Calculated properties

triclinic C3H7NO2 in No. 2, at 2 GPa by r²SCAN+D3(BJ) → V/N 7.6 Å^3/atom; vs experimental value: C3H7NO2 (P-1) at ambient pressure: volume = 9.91 Å³/atom (diffraction)
orthorhombic Cu3Ti in No. 59 by LDA (remark: doubtful: it includes the strain energy of another functional's geometry) → heat of formation -0.11 eV atom⁻¹
orthorhombic Ta2Sn3Zr3N2 in No. 69 by PET-OMAD-S (machine-learned potential) → V/N 17.9 Å^3/atom
hexagonal ScCsS2 in No. 194 by SevenNet-l3i5 (machine-learned potential) → V/N 26.1 Å^3/atom
trigonal Al5InAs3P3 in No. 156, at 3 GPa by r²SCAN50 → calculated direct band gap 4.639 eV
triclinic CsIBr6 in No. 2 by r2SCAN → calculated density 3.817 g/cc, ⟨d_NN⟩ 2.748 angstrom, a 5.550 angstrom, b-axis length 7.200 angstrom, cell length c 8.752 angstrom, mean Cs-site bond distance (CN = 6) 3.753 angstrom
Ta2TiSiC4 in P3m1 by N12-SX → calculated E_g 0.00 eV
tetragonal Sn2Co3Sb in No. 123 by rSCAN → degree of spin polarisation around E_F 22.53 %, maximum spin magnetic moment on a single atom 1.294 μB
hexagonal PdCo3 in No. 187 by WC → magnetic moment 1.35 μ_B/atom
monoclinic Cu2SiS3 in No. 9, sheared by +5.4% between the [100] and [010] axes by PBEsol → hole conductivity effective mass (directional harmonic mean) 0.567 m_0, E_strain 6.594 meV per atom, τ_shear 2.281 GPa
tetragonal Co2Fe4SiGe in No. 115 by PET-OMat-S (machine-learned potential) → V/N 11.4 Å^3/atom
tetragonal Pt3ReY2Si4 in No. 115 by SG4 → V/N 16.8 Å^3/atom
orthorhombic Mo2Re2TaTi in No. 44 by LAK → density of electronic states g(E) within roughly 0.2 eV on either side of the Fermi level 0.993 states/eV per atom
La3ScTi5Ga6 in F222 by PBEsol → V/N 21.0 Å^3/atom
cubic GaCo3 in No. 221 by WC → orbital magnetic moment of the most magnetic element 0.097 μB
C6H16Al2Cl4N2 in P-1, -0.5% uniaxial strain along [010] by HSE06+BSE → exciton binding energy (lowest direct state) 1.705 eV, energy of the first bright exciton 5.823 eV, index of refraction at 589 nm (excitons included) 1.695